Within DFT (PBEsol), hexagonal CdTe is found to have a unit cell dimension a of 4.592 Å, a unit-cell edge length c of 7.529 Å, a D_calc of 5.798 g/cm³, an average nearest-neighbour interatomic distance of 2.815 Å and a closest atom–atom distance of 2.815 Å. Experiment gives it a = 4.57, c = 7.47 Å and a density of 5.9 g/cm³ (wurtzite, 300 K). Within r2SCAN meta-GGA, a B dopant on a Si site (BSi) (3-fold site) in SiC (No. 12) (1 of 36 replaced) is found to have a unit cell dimension a of 10.10 Å, a lattice parameter b of 3.072 Å, a unit-cell edge length c of 5.582 Å, a mean dopant–neighbour distance over the 3 closest atoms of 1.762 Å and a relative change in volume per atom of -1.208 %.